First-principles data

Zr2Ni2Au (P4/mbm), (101) surface, 10.4 Å film; HSE12s; work function 3.44 eV
Mn2Fe5 (P-1), (010) surface, 10.6 Å film; PET-OMat-S (machine-learned potential); specific surface energy 2.59 J/m²
Hf2MoPd (P4/mmm); HSE06; density of electronic states g(E) within roughly 0.2 eV on either side of the Fermi level 0.530 states/eV per atom; average Fermi velocity 5.203 10⁵ m/s
WMo2ReSe8 (Pm); TM (remark: doubtful: it includes the strain energy of another functional's geometry); formation enthalpy -0.54 eV atom⁻¹
LuPb2SbO6 (C2/m), neutral O interstitial, 30-atom cell, from the pure elements; HSE06 (remark: doubtful: it includes the strain energy of another functional's geometry); formation energy 3.46 eV
LiO (C2/m); r2SCAN; volume 8.7 Å³ per atom [experiment: LiO (P63/mmc): volume = 8.37 Å³/atom (diffraction)]
CsNa2Bi (P-3m1), substitutional Se impurity at the Bi site, site fraction 1/8; PBEsol; energy of substitution -1.16 eV
chalcopyrite CuAlSe2, substitutional Pd impurity at the Cu site, site fraction 1/16; HSE06; energy of substitution 0.82 eV
BaPdP (100) (I41md), thickness t = 4.4 Å; WC (remark: doubtful: it includes the strain energy of another functional's geometry); specific surface energy 0.89 J/m²
Bi4Si3O12 (I-43d), substitutional Zr impurity at the Bi site, site fraction 1/8; r²SCAN+D3(BJ); energy of substitution -3.49 eV
Cs2CaClI3 (010) (Immm), thickness t = 12.1 Å; r²SCAN+D3(BJ) (remark: doubtful: it includes the strain energy of another functional's geometry); specific surface energy 0.19 J/m²
LaY4 (R-3m), neutral La interstitial, 35-atom cell; r2SCAN; density of electronic states g(E) within roughly 0.4 eV on either side of the Fermi level 1.451 states/eV per atom